* silicon carbide (SiC) (space group Imm2, no. 44): PBE atomic volume 11 Å^3/atom [experiment: SiC (R3m): volume 10.35 Å³/atom (diffraction)]
* AsIn2N (space group P3m1, no. 156): PBEsol atomic volume 21 Å^3/atom